First-principles data

Within DFT-PBEsol, rokühnite (H$_4$FeO$_2$Cl$_2$) (under uniaxial strain of +3% in the [001] direction, other dimensions fixed) (remark: doubtful) is found to have a total energy per atom referenced to zero strain of 1.106 meV atom⁻¹.
Within DFT-PBEsol, Ni5Si (Cmmm) (+1.6% biaxial strain in the (001) plane, other dimensions held) is found to have an average DOS within approximately ±0.2 eV of the Fermi level of 1.190 states/eV per atom, a spin polarization near E$_F$ of -26.38 %, a largest local magnetic moment (spin contribution) of 0.184 μ_B, a total energy per atom referenced to zero strain of 7.394 meV atom⁻¹ and an avg. in-plane stress (+ = tension) of 7.437 GPa.
CsGeBiCl$_6$ (P312, no. 149) was studied in DFT (r2SCAN), where its elastic stiffness constant C$_{11}$ equals 20.74 GPa, its elastic stiffness constant C$_{12}$ equals 17.76 GPa, its elastic stiffness constant C$_{13}$ equals 10.02 GPa, its elastic stiffness constant C$_{33}$ equals 12.95 GPa and its elastic stiffness constant C$_{44}$ equals 5.63 GPa.
Within MACE-MPA-0 (machine-learned potential), rutile vanadium dioxide (P4$_2$/mnm, no. 136) (uniaxial [110] strain of -1.5%) is found to have a volume of 10 Å^3/atom. As measured, unstrained VO2 (P42/mnm) has a volume of 9.77 Å³/atom (diffraction).